At the MACE-MPA-0 (machine-learned potential) level, Cs2NaAuO (P4/mmm) shows a K0 of 17 GPa.
Experiment gives Sn3N4 (Fd-3m) a bulk modulus of 158 GPa (powder, high-pressure X-ray diffraction in argon). At the PBEsol level, beta-Sn3N4 shows a K0 of 115 GPa.
At the PBEsol level, NbTiSi (P-62m) shows a K0 of 181 GPa.
According to optB88-vdW, Zr2RuPd (Fm-3m) has a K0 of 164 GPa.
According to PBEsol, SrTaNO2 (P4mm) has a K0 of 158 GPa.
According to SevenNet-l3i5 (machine-learned potential), ScNiRhSi2 (I-4m2) has a K0 of 154 GPa.
According to Stillinger-Weber (force field), Cd4ZnS2Se3 (Imm2) has a K0 of 61 GPa.
According to PBEsol, In6N4PAs (P3m1) has a K0 of 95 GPa.
At the PBEsol level, YScGe2O7 (C2) shows a K0 of 131 GPa.
At the SevenNet-0+D3(BJ) (machine-learned potential) level, Rb2La2SSe3 (P3m1) shows a K0 of 36 GPa.
At the PET-OMAD-S (machine-learned potential) level, Hf2RuRh (Fm-3m) shows a K0 of 188 GPa.
According to PBEsol, BeHg2S3 (Imm2) has a K0 of 69 GPa.